{"formula": "trifluoroarsine", "sg": "No. 40", "xc": "MACE-MPA-0+D3(BJ) (machine-learned potential)", "remark": "doubtful: it relaxed to a cell whose proportions differ from the given one's by over 8%", "volume [Å^3/atom]": 18}
{"formula": "Mg2SnTe3", "sg": "No. 164", "xc": "HSE06", "volume [Å^3/atom]": 28}
{"formula": "Cs3TaO4", "sg": "No. 44", "xc": "HSE06", "volume [Å^3/atom]": 27}
{"formula": "WRu4Ag3", "sg": "I4/mmm", "xc": "r2SCAN", "volume [Å^3/atom]": 15}
{"formula": "Ca2GaNbO6", "sg": "No. 87", "xc": "r2SCAN", "volume [Å^3/atom]": 12}
{"formula": "Ca2FeRu3Si2P2", "sg": "C2", "xc": "PBEsol", "volume [Å^3/atom]": 16}
{"formula": "PtP2O2", "sg": "R-3m", "xc": "vdW-DF-cx", "volume [Å^3/atom]": 15}
{"formula": "Zr2Te", "sg": "Cmcm", "case": "-1.5% biaxial strain in the (010) plane", "xc": "r2SCAN", "volume [Å^3/atom]": 22}
{"formula": "ordered Si0.5Sn0.5", "sg": "No. 91", "xc": "PBEsol", "volume [Å^3/atom]": 27}
{"formula": "Ca2N2S", "sg": "C2/c", "xc": "PBEsol", "volume [Å^3/atom]": 17}
{"formula": "CBr2Se4", "sg": "No. 33", "case": "-0.75% uniaxial strain parallel to [010]", "observed": "unstrained CBr2Se4 (Pna21): volume = 26.82 Å³/atom (diffraction)", "xc": "rVV10", "remark": "doubtful: it relaxed to a cell whose proportions differ from the given one's by over 8%", "volume [Å^3/atom]": 27}
{"formula": "Au3BiTe4", "sg": "C2/m", "xc": "r2SCAN", "volume [Å^3/atom]": 28}